- ZrTi2V6 in C2/m, at 10 GPa: SevenNet-l3i5 (machine-learned potential) cell volume per atom 14 Å3/atom
- HgCdTe2 in R3m: r2SCAN meta-GGA cell volume per atom 35 Å3/atom
- Ni5Mn2Sb in I4/mmm: SevenNet-0 (machine-learned potential) (remark: doubtful: it relaxed to a cell whose proportions differ from the given one's by over 8%) cell volume per atom 13 Å3/atom
- NiAs-type NbS in P63/mmc, +3% uniaxial strain along [1-100]: r2SCAN meta-GGA cell volume per atom 16 Å3/atom [expt.: unstrained NbS (P63/mmc): volume 15.42 Å³/atom (diffraction)]
- Sc3RuCoAl3Ga in P-6: PET-OMat-S (machine-learned potential) cell volume per atom 17 Å3/atom
- La18Ir3CoNi2 in P-1, at 6 GPa: r2SCAN meta-GGA cell volume per atom 28 Å3/atom
- CHN5O3 in Cc, -0.8% strain applied along the [001] axis: PET-MAD-S 1.6+D3(BJ) (machine-learned potential) cell volume per atom 11 Å3/atom [expt.: unstrained CHN5O3 (Cc): volume 11.22 Å³/atom (173 K, diffraction)]
- MgZn4STe4 in I-4m2, +3% strain applied along the [110] axis: HSE06 hybrid DFT cell volume per atom 28 Å3/atom